Calculated properties

Q: What does PBE+D3(BJ) give for ZrMoS4 (zirconium molybdenum sulfide) (P-6m2) (-1.6% biaxial strain in the (0001) plane)?
A: The calculated energy gap is 0.0 eV.

Task: estimate the DFT-PBE result for Ge4Si2Ta3 (C222).
Answer: calculated energy gap 0.0 eV

Q: What does DFT-r2SCAN give for Ti (Im-3m)?
A: The mean atomic volume is 17 A^3/atom.
When it is measured, the volume is 17.68 Å³/atom (298 K, diffraction).

Task: estimate the PW91 result for antiperovskite Ca3OPb (Pm-3m) (at 1 GPa).
Answer: calculated energy gap 0.0 eV

Q: What does PBE+D3(BJ) give for WMoS4 (tungsten molybdenum sulfide) (P-6m2)?
A: The lowest optical-branch frequency at the BZ center (negative for an imaginary mode) is 33.85 1/cm.

Q: What does PET-OMAD-S (machine-learned potential) give for Li4Na2HgPb (P4/mmm) (-0.8% biaxial strain in the (001) plane)?
A: The strain energy per atom is 0.289 meV per atom and the direction-averaged in-plane stress σip (positive for tension) is -0.274 GPa.

Q: What does MACE-MPA-0+D3(BJ) (machine-learned potential) give for Hg3Zn5O8 (Pm)?
A: The arithmetic mean of the Voigt and Reuss shear moduli is 23.28 GPa, the E_VRH is 65.22 GPa, the Voigt-Reuss-Hill Poisson ratio ν_VRH is 0.401, the longitudinal wave speed cL in a polycrystal is 4.249 km/s, the transverse elastic wave velocity in the polycrystal is 1.728 km/s and the Debye temperature from elastic wave velocities is 241.3 K.

Task: estimate the RPBE result for CuAuO2 (R-3m).
Answer: mean atomic volume 15 A^3/atom

Task: estimate the DFT-PBEsol result for a sheet of C (+0.8% biaxial strain in its plane).
Answer: mean nearest-neighbour distance 1.433 Å, thickness d from the bottommost to the topmost atom 0.000 Å, distance from carbon to the closest atom in its first coordination shell 1.433 Å and maximum distance from C to its first-shell neighbors 1.433 Å

Q: What does DFT-PBEsol give for CLi6Se (R-3m)?
A: The me* is 0.44 m₀.

Task: estimate the r2SCAN+rVV10 result for LiVO2 (R3m) (remark: doubtful).
Answer: electronic density of states near the Fermi level (within about 0.2 eV) 0.528 states/eV per atom and ⟨vF⟩ 2.777 10⁵ m/s

Q: What does DFT-PBEsol give for Au5Cu3Sn8 intermetallic (P2/m) (+2% uniaxial strain along [001])?
A: The maximum distance from Au to its first-shell neighbors is 2.911 Å and the ⟨ε⊥⟩ is -0.573 %.